First-principles data

[PET-OMat-S (machine-learned potential)] B5AlN4As2 (P3m1): G_VRH = 70.01 GPa, modulus of elasticity (Hill average) = 186.9 GPa, single-crystal elastic constant C11 = 242.1 GPa, single-crystal elastic constant C12 = 161.9 GPa, single-crystal elastic constant C13 = 110.1 GPa, single-crystal elastic constant C33 = 493.9 GPa
[PET-OMat-S (machine-learned potential)] tetragonal SrZrPt2 (#123): G_VRH = 33.07 GPa, modulus of elasticity (Hill average) = 87.77 GPa, single-crystal elastic constant C11 = 136.0 GPa, single-crystal elastic constant C12 = 80.25 GPa, single-crystal elastic constant C13 = 48.11 GPa, single-crystal elastic constant C33 = 139.6 GPa
[EAM (force field)] trigonal W2TiCuAl8 (#149) (remark: doubtful: it relaxed to a cell whose proportions differ from the given one's by over 8%): G_VRH = 28.39 GPa, modulus of elasticity (Hill average) = 76.47 GPa, single-crystal elastic constant C11 = 148.0 GPa, single-crystal elastic constant C12 = 82.32 GPa, single-crystal elastic constant C13 = 47.24 GPa, single-crystal elastic constant C33 = 115.5 GPa
[EAM (force field)] rhombohedral Ag5Pb (#155): G_VRH = 15.09 GPa, modulus of elasticity (Hill average) = 42.70 GPa, single-crystal elastic constant C11 = 97.12 GPa, single-crystal elastic constant C12 = 77.92 GPa, single-crystal elastic constant C13 = 65.44 GPa, single-crystal elastic constant C33 = 145.6 GPa
[PET-OMat-S (machine-learned potential)] cubic ScRuNiIn (#216): G_VRH = 60.54 GPa, modulus of elasticity (Hill average) = 158.5 GPa, single-crystal elastic constant C11 = 199.5 GPa, single-crystal elastic constant C12 = 107.3 GPa, single-crystal elastic constant C44 = 72.65 GPa, ν_H = 0.309
[BEEF-vdW] monoclinic ordered Cd0.5Hg0.25Zn0.25Te (#6): G_VRH = 13.09 GPa, modulus of elasticity (Hill average) = 34.64 GPa, maximum zone-centre phonon frequency ω_max of the modelled cell = 143.7 1/cm, mixing enthalpy with respect to Amm2 Cd3ZnTe4 and Amm2 Hg3ZnTe4 = 1.218 meV per atom, ν_H = 0.323, longitudinal wave velocity of the polycrystalline aggregate = 2.932 km s⁻¹
[PET-MAD-S 1.6 (machine-learned potential)] tetragonal ordered In0.2Ga0.4Al0.4Sb (#119): G_VRH = 25.38 GPa, modulus of elasticity (Hill average) = 64.72 GPa, single-crystal elastic constant C11 = 86.58 GPa, single-crystal elastic constant C12 = 20.06 GPa, single-crystal elastic constant C13 = 36.81 GPa, single-crystal elastic constant C33 = 70.73 GPa
[DFT (PBEsol)] Ni2Ge3O8 (C2/m): G_VRH = 74.34 GPa, modulus of elasticity (Hill average) = 192.9 GPa, largest on-site spin moment = 1.556 μB, ν_H = 0.298, longitudinal wave velocity of the polycrystalline aggregate = 6.644 km s⁻¹, aggregate shear-wave velocity V_S = 3.567 km s⁻¹
[DFT (r2SCAN)] rutile SnO2 (#136): G_VRH = 98.87 GPa, modulus of elasticity (Hill average) = 256.0 GPa, single-crystal elastic constant C11 = 256.3 GPa, single-crystal elastic constant C12 = 175.8 GPa, single-crystal elastic constant C13 = 151.2 GPa [measured: shear modulus 98 GPa (polycrystal, 293 K), Young's modulus 263 GPa (298 K), C11 262 GPa (single crystal, ultrasonic pulse superposition), C12 177 GPa (single crystal, ultrasonic pulse superposition), C13 155.5 GPa (cassiterite (rutile structure), 298 K)]
[PET-OMAD-S (machine-learned potential)] tetragonal ordered Hf0.5Zr0.5Ag (#99): G_VRH = 50.06 GPa, modulus of elasticity (Hill average) = 131.3 GPa, single-crystal elastic constant C11 = 149.9 GPa, single-crystal elastic constant C12 = 111.0 GPa, single-crystal elastic constant C13 = 91.35 GPa, single-crystal elastic constant C33 = 159.9 GPa
[PET-OMat-S (machine-learned potential)] monoclinic ordered CdGeAs0.5PSb0.5 (#5): G_VRH = 25.93 GPa, modulus of elasticity (Hill average) = 66.62 GPa, ν_H = 0.284, longitudinal wave velocity of the polycrystalline aggregate = 4.154 km s⁻¹, aggregate shear-wave velocity V_S = 2.279 km s⁻¹, θ_D^el = 254.9 K
[PET-OMAD-S (machine-learned potential)] orthorhombic Ga5P3Se3 (#25): G_VRH = 31.48 GPa, modulus of elasticity (Hill average) = 78.77 GPa, ν_H = 0.251, longitudinal wave velocity of the polycrystalline aggregate = 4.510 km s⁻¹, aggregate shear-wave velocity V_S = 2.601 km s⁻¹, θ_D^el = 306.8 K
[MACE-MPA-0 (machine-learned potential)] tetragonal MgHfZn (#129) (remark: doubtful: it relaxed to a cell whose proportions differ from the given one's by over 8%): G_VRH = 35.71 GPa, modulus of elasticity (Hill average) = 91.32 GPa, single-crystal elastic constant C11 = 118.0 GPa, single-crystal elastic constant C12 = 34.96 GPa, single-crystal elastic constant C13 = 57.93 GPa, single-crystal elastic constant C33 = 83.10 GPa
[MACE-MPA-0 (machine-learned potential)] orthorhombic TiMnIrNi (#47) (remark: not the ground state): G_VRH = 95.45 GPa, modulus of elasticity (Hill average) = 244.8 GPa, ν_H = 0.282, longitudinal wave velocity of the polycrystalline aggregate = 5.383 km s⁻¹, aggregate shear-wave velocity V_S = 2.965 km s⁻¹, θ_D^el = 412.9 K
[PET-OMAD-S (machine-learned potential)] HfNb2Al (P4/mmm): G_VRH = 51.45 GPa, modulus of elasticity (Hill average) = 135.7 GPa, single-crystal elastic constant C11 = 168.5 GPa, single-crystal elastic constant C12 = 128.4 GPa, single-crystal elastic constant C13 = 75.99 GPa, single-crystal elastic constant C33 = 221.6 GPa
[PET-OMat-S+D3(BJ) (machine-learned potential)] trigonal GaPSiS (#156): G_VRH = 29.91 GPa, modulus of elasticity (Hill average) = 72.06 GPa, single-crystal elastic constant C11 = 143.0 GPa, single-crystal elastic constant C12 = 32.04 GPa, single-crystal elastic constant C13 = 12.01 GPa, single-crystal elastic constant C33 = 40.25 GPa